First-principles data

Task: estimate the DFT-r2SCAN result for chalcopyrite MgGeSb2.
Answer: density 4.50 g/cm³, energy above competing phases 74 meV/atom and cohesive energy 2.80 eV/atom

Task: estimate the r2SCAN+rVV10 result for TiMnOsAl (No. 216).
Answer: shear modulus 57 GPa and Young's modulus 153 GPa

Q: What does DFT-r2SCAN give for Fe3Sn6Ge (C2/m)?
A: The shear modulus is 30 GPa and the Young's modulus is 77 GPa.

Q: What does DFT-r2SCAN give for CuGe3 (No. 64)?
A: The calculated band gap is 0.00 eV.

Q: What does r2SCAN+U give for ZnPdV2O6 (No. 1)?
A: The formation energy is -1.93 eV per atom.

Q: What does DFT-r2SCAN give for Ni7B (No. 12)?
A: The formation energy is -0.09 eV per atom.

Task: estimate the r2SCAN+rVV10 result for TiSiOF6 (No. 4).
Answer: net magnetic moment 0.00 μB per atom

Q: What does DFT-r2SCAN give for BaZn2S3 (No. 29)?
A: The formation energy is -1.40 eV per atom.

Task: estimate the DFT-r2SCAN result for HfTa2O7 (No. 15).
Answer: volume 12.2 Å³ per atom

Q: What does DFT-r2SCAN give for Ta4MnFe (No. 123)?
A: The density is 14.80 g/cm³, the cohesive energy is 6.67 eV/atom and the states at Fermi level is 0.377 per eV per atom.

Q: What does r2SCAN+U+rVV10 give for FeScSb2O6 (No. 14)?
A: The volume is 12.2 Å³ per atom.

Q: What does DFT-r2SCAN give for SrTiNb2N5 (No. 38)?
A: The net magnetic moment is 0.00 μB per atom.

Measurements on Li3PO4 (Pnma) find a volume of 9.93 Å³/atom (diffraction).
Task: estimate the DFT-r2SCAN result for Li3PO4 (No. 121).
Answer: volume 9.6 Å³ per atom

Q: What does DFT-r2SCAN give for CaLaMgTaO6 (No. 146)?
A: The formation energy is -3.39 eV per atom.

Task: estimate the DFT-r2SCAN result for Pa2W3Si4 (No. 14).
Answer: bulk modulus 196 GPa

Task: estimate the r2SCAN+rVV10 result for CrSiTeO7 (No. 1).
Answer: volume 11.9 Å³ per atom

Q: What does DFT-PBEsol give for the (100) surface of NiPd2Cd (P4/mmm)?
A: The surface energy is 1.59 J/m².

Q: What does DFT-r2SCAN give for Sr3BiO5 (No. 1)?
A: The energy above competing phases is 24 meV/atom.

Task: estimate the r2SCAN+rVV10 result for the (201) surface of SbC2N2F5 (Cmcm).
Answer: surface energy 0.14 J/m²

Task: estimate the r2SCAN+rVV10 result for Nb3MnP4 (No. 187).
Answer: density 6.08 g/cm³, energy above competing phases 14 meV/atom, cohesive energy 5.72 eV/atom and states at Fermi level 0.35 per eV per atom

As measured, Fe2O3 (R-3c) has a density of 5.27 g/cm³ (hematite, initial density before shock).
Q: What does r2SCAN+U give for α-Fe2O3?
A: The density is 5.23 g/cm³.

Q: What does DFT-r2SCAN give for Y2ZnGeO6 (I41/a)?
A: The net magnetic moment is 0.00 μB per atom.

Task: estimate the r2SCAN+rVV10 result for ZrRuF8 (No. 2).
Answer: largest atomic moment 1.08 μB, magnetisation 0.00 T and lead of parallel spins over the best other order -1 meV per magnetic atom

Task: estimate the the RPA on the bulk modulus (on r2SCAN's orbitals) result for Y2Rh3AuHg2 (No. 65).
Answer: bulk modulus by the RPA 136 GPa